| Formula | Symmetry | Case | Method | V/N [Å³ per atom] | observed |
|---|---|---|---|---|---|
| RbO2Cl | No. 63 | - | GGA-PBEsol | 20 | - |
| AlWTaTi | No. 99 | - | PET-OMAD-S (machine-learned potential) | 16 | - |
| IrCu3Y4 | No. 229 | - | PET-OMAD-S (machine-learned potential) | 20 | - |
| Ir3Ti2Mg | No. 123 | - | HSE | 15 | - |
| HgCd3S2Te2 | No. 156 | ε_[0001] = -1%, uniaxial | HSEsol | 29 | - |
| alpha-cristobalite SiO2 | - | - | GGA-PBEsol | 15 | volume = 14.40 Å³/atom (338 K, diffraction) |
| ZnSb2S | No. 160 | - | PET-OMAD-S+D3(BJ) (machine-learned potential) | 25 | - |
| Al3BN2P2 | No. 115 | +2.4% (001) biaxial strain | r²SCAN | 13 | - |
| BaSr2CaSe4 | Cmmm | - | PET-OMAD-S (machine-learned potential) | 30 | - |
| Mg2Si | No. 129 | - | LAK | 20 | Mg2Si (Fm-3m): volume = 21.22 Å³/atom (diffraction) |
| PtZrHfS6 | No. 156 | +1.5% (0001) biaxial strain | LDA | 20 | - |
| InHg2AgSeS3 | No. 8 | - | GGA-PBEsol | 25 | - |